With LDA (VWN), we obtain for Ni4ZnPb (P-6m2) (remark: doubtful) a N(E) within ~0.2 eV of EF of 0.670 states/eV per atom.

With GGA-PBE, we obtain for Hf3Ge2 (P4/mbm) ((110) in-plane biaxial strain of -3%, no out-of-plane cell relaxation) a N(E) within ~0.2 eV of EF of 0.658 states/eV per atom.

With PBE+D3(BJ), we obtain for SnSTe (P63mc) a N(E) within ~0.2 eV of EF of 0.664 states/eV per atom.

Calculations on B1 iron(II) oxide (initial structure: rock salt) with GGA-PBE yield a N(E) within ~0.2 eV of EF of 0.680 states/eV per atom, an electron spin polarization in an energy window around EF of -99.42 % and a largest on-site spin moment of 3.618 Bohr magnetons. Experimentally, it has an ordered moment of 4.03 μB (for Fe, for the composition Fe₀.₉₉O, at 8 K, by neutron diffraction, on a powder).

With BLYP, we obtain for CuAuO2 (R-3m) (at 8 gigapascals) (remark: doubtful: the run may have ended in a false, metastable or unconverged electronic or spin state) a N(E) within ~0.2 eV of EF of 0.933 states/eV per atom, a Fermi velocity averaged over the Fermi surface of 2.649 10⁵ m/s and a largest on-site spin moment of 0.000 Bohr magnetons.

Calculations on HfNbWC3 (P3m1) with r²SCAN yield a N(E) within ~0.2 eV of EF of 0.339 states/eV per atom.

Calculations on Nb3Mo3AgAl (Pmm2) (under uniaxial strain of -1.2% in the [010] direction) with LDA yield a N(E) within ~0.2 eV of EF of 1.089 states/eV per atom.

With WC, we obtain for AuPdIn8 (C222) (remark: doubtful: the k-mesh, or the interpolation on it, may be too coarse) a N(E) within ~0.2 eV of EF of 0.455 states/eV per atom.

Calculations on Pt2Si (I4/mmm) with revPBE yield a N(E) within ~0.2 eV of EF of 0.258 states/eV per atom and a Fermi velocity averaged over the Fermi surface of 10.43 10⁵ m/s.

With GGA-PBEsol, we obtain for PtAu (P-6m2) (under biaxial strain of +0.75% in the (0001) plane) (remark: doubtful) a N(E) within ~0.2 eV of EF of 0.536 states/eV per atom.

With GGA-PBE, we obtain for TiTaNb2N4 (P4/mmm) (at 3 GPa) a N(E) within ~0.2 eV of EF of 0.460 states/eV per atom.

With LAK, we obtain for Fe3Si (Pm-3m) a N(E) within ~0.2 eV of EF of 0.331 states/eV per atom, a Fermi velocity averaged over the Fermi surface of 6.034 10⁵ m/s, an electron spin polarization in an energy window around EF of 2.44 % and a largest on-site spin moment of 2.814 Bohr magnetons. When Fe3Si (DO3 ordered, Fm-3m) is measured, the ordered moment is 1.35 μB (for Fe, polarized neutron diffraction).